First-principles data

Hf3SiO8 [C2/m], -1% biaxial strain in the (010) plane by DFT-PBE => calculated bandgap 2.75 eV
Co2NiCu [R3m] by SCAN => mean density of states in a window of roughly ±0.2 eV centred on EF 0.772 states/eV per atom, Fermi-surface average of vF 3.732 10⁵ m/s, spin polarisation in the vicinity of the Fermi level -63.85 %, maximum local spin moment 1.871 μB
monoclinic GeSiO₄ [C2], external pressure of 4 GPa by r2SCAN+rVV10 => calculated Eg^dir 4.822 eV
B1 PbTe by DFT-r2SCAN => Voigt–Reuss–Hill shear modulus 26.42 GPa, E_VRH 65.93 GPa, elastic constant C11 117.9 GPa, elastic constant C12 6.41 GPa, elastic constant C44 15.19 GPa [expt.: shear modulus = 22.6 GPa, Young's modulus = 58 GPa, C11 = 107.2 GPa (altaite, 298 K), C12 = 7.65 GPa (303.2 K, measured by Houston et al.), C44 = 13.4 GPa (300 K)]
monoclinic SnZnTe₂ [Cm] by DFT-PBEsol => ⟨dNN⟩ (Zn site, 6-fold coordination) 2.974 Å
Ag2Cu3AuSn2 [Pm], -1% biaxial strain in the (001) plane by DFT (LDA) => calculated bandgap 0.00 eV
ScCuS2 [P3m1] by DFT-PBE (remark: without LO-TO splitting) => highest Γ-point phonon frequency 354 cm-1
cubic KBr [Fm3̄m], lattice fixed to that of KI by PBE+D3(BJ) => ν_VRH 0.174, polycrystalline longitudinal sound velocity 2.767 km/s, transverse acoustic velocity vT in polycrystalline form 1.739 km/s, θD from elastic constants 163.9 K [expt.: unstrained KBr (NaCl structure, Fm-3m): Poisson's ratio = 0.283 (polycrystal, 298 K, Voigt-Reuss-Hill average of single-crystal constants, from single-crystal elastic constants), longitudinal speed of sound = 3.032 km/s (polycrystal, derived from elastic constants and density, VRH average), transverse speed of sound = 1.685 km/s (polycrystal, derived from elastic constants and density, VRH average); unstrained KBr (phase not stated): Debye temperature = 180 K (100 to 300 K, calorimetric, chosen to fit specific heat at 100-300 K)]
RbPb2PBr2 [P-6m2], -2% biaxial strain in the (0001) plane by RPBE => strain energy Es 4.242 meV atom⁻¹, mean biaxial stress (tension positive) -0.983 GPa
CaLa4CdSe8 [I-4] by DFT-PBE => electron effective mass 0.31 m0
LiBiCl4, sheet, +0.75% biaxial strain in its plane by DFT-PBE => valence band maximum below the vacuum level 7.56 eV
1T-PtS₂ by GFN1-xTB (tight binding) (remark: without LO-TO splitting) => highest Γ-point phonon frequency 255 cm-1 [expt.: PtS2 (P-3m1): highest zone-centre phonon = 343 cm⁻¹ (film, Raman)]
monoclinic NaBaCoF₆ [Cc] by DFT-r2SCAN => maximum local spin moment 3.250 μB
rhombohedral In₃AlO₆ [R3], (0001) in-plane biaxial strain of +0.8% by HSE06@PBE => calculated bandgap 3.44 eV
hcp Ni by MEAM (force field) => energy relative to the face-centred cubic (fcc) structure 20.68 meV atom⁻¹
hexagonal Ni₆CSn₂ [P6̄2m] by DFT-PBE => mean atomic volume 12.6 Å³/atom
marcasite FeS₂ [Pnnm], biaxially strained by +2% in the (001) plane, cell otherwise fixed by DFT (LDA) => average distance from each atom to its closest neighbor 2.217 Å, minimum first-shell coordination distance d_min of Fe 2.217 Å, longest Fe–X distance (X = first-shell neighbor) 2.223 Å
tetragonal La₂O₃ [P4̄m2] by SevenNet-l3i5 (machine-learned potential) => mean atomic volume 18.8 Å³/atom [expt.: La2O3 (Ia-3): volume = 18.62 Å³/atom (diffraction)]
B2 ZrRu, external pressure of 10 GPa by RPBE => mean atomic volume 16.9 Å³/atom [expt.: ZrRu (Pm-3m) at ambient pressure: volume = 17.21 Å³/atom (diffraction)]
wurtzite GaN by DFT (LDA) => Voigt–Reuss–Hill shear modulus 111.4 GPa, E_VRH 281.6 GPa, elastic constant C11 360.3 GPa, elastic constant C12 135.4 GPa, elastic constant C13 98.75 GPa [expt.: shear modulus = 121 GPa (wurtzite, single crystal, indentation), Young's modulus = 320 GPa, C11 = 360.7 GPa (wurtzite, 0 K, antenna-transmission acoustic resonance), C12 = 145 GPa (wurtzite, single crystal, bulk), C13 = 106 GPa (wurtzite)]
hexagonal WMoN₂ [P6₃/mmc], (0001) in-plane biaxial strain of +1.5% by DFT-PBEsol => mean density of states in a window of roughly ±0.2 eV centred on EF 0.359 states/eV per atom, strain energy Es 10.18 meV atom⁻¹, mean biaxial stress (tension positive) 10.92 GPa
trigonal Rb₃BrI₂ [P3̄m1] by MACE-MPA-0 (machine-learned potential) => mean atomic volume 48.5 Å³/atom
tetragonal ZrS₂ [P4₂/nmc] by DFT-PBEsol => min. optical phonon freq. at Γ (imag. as negative) -47.79 cm-1
trigonal In₄Se₃S [P3m1] by PET-OMat-S+D3(BJ) (machine-learned potential) => E_f -0.51 eV per atom